NbKS2 (P6_3/mmc), (11-20) slab, 6.8 Å slab by MACE-MPA-0 (machine-learned potential) -> E_surf 0.72 J m-2
LiNa3BrCl3 (R3m) by PBE -> static dielectric constant ε_0 4.1
GeO2 (P63/mmc) by SevenNet-l3i5 (machine-learned potential) -> mean atomic volume 21.3 A^3/atom [lab value: GeO2 (P42/mnm): volume = 9.26 Å³/atom (diffraction)]
Bi3SbTe6 (Pm), two-dimensional structure, 1 layer thick by HSE06@PBE -> ionisation energy 5.49 eV
beta-Cu2P2O7 (C2/m), (110) surface, 10.4 Å film by PBE -> mean NN distance 1.613 Å, slab thickness between the outermost nuclei 9.038 Å, shortest interatomic contact 1.529 Å
anatase-type tin dioxide by SevenNet-0 (machine-learned potential) -> mean atomic volume 14.2 A^3/atom [lab value: SnO2 (P42/mnm): volume = 11.91 Å³/atom (diffraction)]
rock-salt hafnium carbide, (110) slab, 6.6 Å slab by SevenNet-l3i5 (machine-learned potential) -> E_surf 3.05 J m-2 [lab value: HfC (phase not stated): mean surface energy = 1.825 J/m² (1773 K, multiphase equilibrium)]
PbBrI (P3m1), two-dimensional structure, 1 layer thick by LDA (remark: doubtful) -> ionisation energy 6.58 eV
scandium(III) telluride (Sc2Te3) (R-3m) by HSE06 -> computed VBM–CBM gap 0.82 eV
W3TaSe4Te4 (P3m1), antimony at the tellurium position (site 2 of 4), site fraction 1/12 by rVV10 -> near-Fermi-level density of states (DOS, window half-width ≈ 0.4 eV) 0.428 states/eV per atom
MoVLi2O4 (C2/m), (010) slab, 5.5 Å slab by LDA (remark: doubtful: it includes the strain energy of another functional's geometry) -> E_surf 1.83 J m-2
Fe3Co3LiSi2Ge2 (R3m) by rSCAN -> computed VBM–CBM gap 0.00 eV
InAl4P5 (R3m), (11-20) surface, 3.9 Å film by PBEsol -> computed VBM–CBM gap 2.10 eV
CoPdGeSi (P21), (001) surface, 9.4 Å film by PBEsol -> E_surf 1.11 J m-2
GaScO3 (R3c) by PBE -> mean atomic volume 11.0 A^3/atom
ordered CdS0.5Se0.5 (R3m) by PBEsol -> mean atomic volume 26.5 A^3/atom